ZrNbC2 (zirconium niobium carbide) (R-3m, rhombohedral), (11-20) surface, film 8.1 angstroms in thickness by DFT-PBE → work function 3.48 eV
Ba3SrNb2O9 (barium strontium niobium oxide) (P-3m1, trigonal), lanthanum substituting for barium (LaBa) (12-fold site), 1 of 6 replaced by PET-OMat-S (machine-learned potential) → substitution energy -0.14 eV
ordered KMg0.5Zn0.5F3 (Fm-3m, cubic) by r2SCAN+D3(BJ) → mean electronic relative permittivity 2.131, long-wavelength refractive index (mean over directions) 1.460, birefringence (extraordinary less ordinary index) 0.000
GeBi2Te4 (R-3m, rhombohedral), 2D slab, 2-layer by DFT-PBEsol → calculated smallest direct gap 0.695 eV; vs measured: bulk GeBi2Te4 (R-3m): band gap = 0.2 eV
TaNbP2 (Imm2), (010) surface, 8.4 Å film by PET-OMAD-S (machine-learned potential) → surface energy 2.90 J/m2
pyrite-type NiP2(001) surface, film 13.5 angstroms in thickness by MACE-MPA-0 (machine-learned potential) → surface energy 0.90 J/m2
ordered SnS0.5Se1.5 (Pm, monoclinic), 2D slab, 1 monolayer by DFT-HSE06 (remark: doubtful) → electron affinity 5.18 eV
GeSe2 (P-3m1, trigonal), 2D slab, 2-layer by optB86b-vdW → calculated band gap 0.00 eV; vs measured: bulk GeSe2 (amorphous): optical gap = 2.2 eV (optical absorption)
B1 RbF by GW (G0W0@PBE) → calculated band gap 9.03 eV; vs measured: band gap = 10.3 eV (NaCl structure)
ScGaSb2SeTe5 (Pm, monoclinic) by DFT-r2SCAN (remark: doubtful) → hole mass (harmonic mean over directions) 0.512 m_e
ordered NbAs0.5P0.5 (Imm2, orthorhombic) by DFT-PBEsol (remark: without LO-TO splitting) → top optical phonon 379 cm-1
ordered Hf0.5Zr0.5H2(010) surface (C2/m, monoclinic), film 3.5 angstroms in thickness by DFT-PBEsol → density of states within about 0.2 eV of the Fermi level 0.462 states/eV per atom
ZnTe (zinc telluride) (P6_3mc, hexagonal), (10-10) surface, film 3.7 angstroms in thickness by DFT-PBEsol → calculated band gap 1.94 eV; vs measured: bulk ZnTe (F-43m): band gap = 2.26 eV
MoSeTe (P-3m1, trigonal), 2D slab, 2-layer by DFT (LDA) → calculated band gap 0.55 eV
BiIn3O6 (R3), Mo substituting for In (site 1 of 3), 1 in 9 by DFT-PBE (remark: doubtful: it includes the strain energy of another functional's geometry) → substitution energy 0.81 eV
HfO2 (P42/nmc), (100) surface, 10.7 Å film by DFT-PBEsol → electron affinity 2.00 eV; vs measured: HfO2 (phase not stated): electron affinity = 2.5 eV